Compound; Symmetry; Case; experimental value; Method; Remark; Result
hexagonal ordered Sn0.5Ge0.5; P6_3mc; -; -; rev-vdW-DF2; -; "modulus of rigidity (Hill average) 27.37 GPa; modulus of elasticity (Hill average) 67.96 GPa; C11 84.10 GPa; C12 28.13 GPa; C13 17.87 GPa; C33 98.60 GPa"
NiCoO2; R-3m; on the lattice of PtCoO2; -; PBE; -; "mean carrier speed at the Fermi energy 1.458 10⁵ m/s; maximum spin magnetic moment on a single atom 0.782 Bohr magnetons"
cubic ZnAl2S4; Fd-3m; -0.8% uniaxial strain along [110]; -; PBE+rVV10L; -; calculated min. direct gap 2.383 eV
hexagonal LiAg2; P-62m; -; -; RPBE; -; formation energy -0.2 eV/atom
Hf4S7Se; P3m1; -; -; r2SCAN+D3(BJ); -; mh* (harmonic average over directions) 0.329 m0
LaLuY2O6; P3m1; -; -; HSE06@PBE; -; calculated min. direct gap 6.076 eV
monoclinic ordered Hf0.8Ti0.2O2; C2/m; on the lattice of Hf4ZrO10; -; PBE; doubtful; me* 2.83 m0
calcite-type FeBO3; R-3c; spins alternating (0001) planes; -; LDA; -; calculated min. direct gap 0.465 eV
monoclinic Sn5O6; P2_1/c; +2% uniaxial strain along [001], other dimensions held; -; PBE+D3(BJ); -; "ΔE vs. the undeformed cell 1.780 meV per atom; axial stress under uniaxial loading (tensile positive) 1.934 GPa"
monoclinic ordered Ge0.1875Si0.8125; Cm; -; -; SevenNet-0 (machine-learned potential); -; V/N 21 Å^3/atom
cubic KNbH3; Pm-3m; +2% biaxial strain in the (111) plane; -; PET-OMAD-S (machine-learned potential); -; V/N 12 Å^3/atom
cubic CoSiC; F-43m; -; -; PET-OMat-S (machine-learned potential); -; formation energy 0.8 eV/atom
TiO2; P6222; +2% biaxial strain in the (10-10) plane; unstrained TiO2 (anatase, I41/amd): electron mass = 1 m_e (approximate); PBE; doubtful; me* 1.19 m0
orthorhombic LaScO3; Pnma; +3% uniaxial strain along [100]; "LaScO3 (Pnma): a = 5.794, b = 8.095, c = 5.678 Å (295 K, on the paper's own axes); unstrained LaScO3 (perovskite, Pnma): density = 5.786 g/cm³ (from unit-cell volume)"; PBEsol; -; "unit-cell edge length a 5.937 Å; cell length b 7.979 Å; length of lattice vector c 5.584 Å; theoretical density 5.822 g/cm^3; average distance from each atom to its closest neighbor 2.147 Å; shortest O–X distance (X in the first shell) 2.085 Å"
21R-SiC; -; +0.8% biaxial strain in the (10-10) plane; unstrained SiC (α, wurtzite, P63mc): electron mass = 0.6 m_e; PBEsol; -; me* 0.46 m0
zinc blende LiBr; -; -; LiBr (NaCl structure, Fm-3m): band gap = 7.95 eV; PBE0; -; calculated min. direct gap 6.981 eV